Simulation summary

r2SCAN predicts that orthorhombic Zr2TiV6Mn3 [Immm] has a cell volume per atom of 14.2 Å³/atom. r2SCAN predicts that ZnN [F-43m] has a cell volume per atom of 11.6 Å³/atom. r2SCAN gives CaLaCuS3 [Cmcm] a cell volume per atom of 22.5 Å³/atom. PBEsol+D3 gives hexagonal boron trichloride [P63/m] (pressure: 8 GPa) a cell volume per atom of 17.3 Å³/atom. r2SCAN gives orthorhombic ScFeC2 [Amm2] (+0.8% (001) biaxial strain) (remark: doubtful) a cell volume per atom of 10.7 Å³/atom. r2SCAN predicts that orthorhombic Nb3P4 [Immm] has a cell volume per atom of 15.5 Å³/atom. PBEsol+D3(BJ) predicts that Au2SnSb [P4/mmm] has a cell volume per atom of 21.7 Å³/atom. r2SCAN gives hexagonal InTa3Bi5 [P6/mmm] (-2% (10-10) biaxial strain) a cell volume per atom of 28.5 Å³/atom. r2SCAN gives rhombohedral AgNi8In3 [R3m] (+1% (10-10) biaxial strain) a cell volume per atom of 13.4 Å³/atom. PBEsol gives SrTiN2O8 [C2/c] (-3.6% biaxial strain in the (100) plane) a cell volume per atom of 11.0 Å³/atom. PET-OMat-S (machine-learned potential) predicts that trigonal In3As2Sb [P-3m1] (+1.2% uniaxial strain parallel to [0001]) has a cell volume per atom of 25.5 Å³/atom. SOGGA predicts that trigonal CaYLi2Sn2 [P-3m1] has a cell volume per atom of 23.4 Å³/atom. PBEsol gives PrPtPdAl [P63mc] a cell volume per atom of 19.1 Å³/atom. SOGGA predicts that stannite Cu2CdGeTe4 (+2.4% (001) biaxial strain) has a cell volume per atom of 28.0 Å³/atom. r2SCAN+SOC gives tetragonal Pd4Ag2ZnHg [P4/mmm] a cell volume per atom of 15.9 Å³/atom. SG4 gives rhombohedral B2AsSb [R3m] a cell volume per atom of 15.6 Å³/atom. SevenNet-0 (machine-learned potential) predicts that tetragonal CrMoN2 [P4/mmm] has a cell volume per atom of 9.8 Å³/atom. Experimentally, CdO (Fm-3m) at ambient pressure has a volume of 12.94 Å³/atom (diffraction). vdW-DF3-opt2 gives hexagonal cadmium oxide [P63mc] (pressure: 8 GPa) a cell volume per atom of 15.5 Å³/atom. r2SCAN gives LiCaBN2 [I-4m2] a cell volume per atom of 16.1 Å³/atom. HSE06 predicts that rhombohedral Mn6Si [R-3m] (remark: doubtful: the run may have ended in a false, metastable or unconverged electronic or spin state) has a cell volume per atom of 16.2 Å³/atom. PBEsol predicts that LaPdZn [Pnma] (+2% uniaxial strain along [001]) has a cell volume per atom of 20.8 Å³/atom. r2SCAN gives tetragonal NaGaTe2 [P-4m2] (+1% (001) biaxial strain) a cell volume per atom of 34.6 Å³/atom. HSE06 predicts that In3Ag2Co2Sb3 [P3m1] has a cell volume per atom of 21.2 Å³/atom. PET-MAD-S 1.6 (machine-learned potential) gives monoclinic Hf5Ir [C2/m] a cell volume per atom of 20.4 Å³/atom. PET-OMat-S (machine-learned potential) gives rhombohedral KRuBi2O6 [R3] (-2.4% (0001) biaxial strain) a cell volume per atom of 15.6 Å³/atom. r2SCAN gives monoclinic ordered Zr2Al0.5In0.5 [Pm] a cell volume per atom of 21.5 Å³/atom. PBEsol gives PbHgSe2 [R-3m] a cell volume per atom of 25.5 Å³/atom. r2SCAN gives orthorhombic Ta4VPd [Amm2] a cell volume per atom of 16.7 Å³/atom. PBEsol gives tetragonal ZrRu2N [P4/nmm] a cell volume per atom of 12.9 Å³/atom. HSEsol predicts that orthorhombic ordered NaBr0.5I0.5 [Imma] has a cell volume per atom of 29.2 Å³/atom. PBEsol gives monoclinic KBrI6 [C2/m] a cell volume per atom of 46.0 Å³/atom. HSE06 gives NbNi2Al8 [Immm] (+3% biaxial strain in the (100) plane) a cell volume per atom of 15.3 Å³/atom.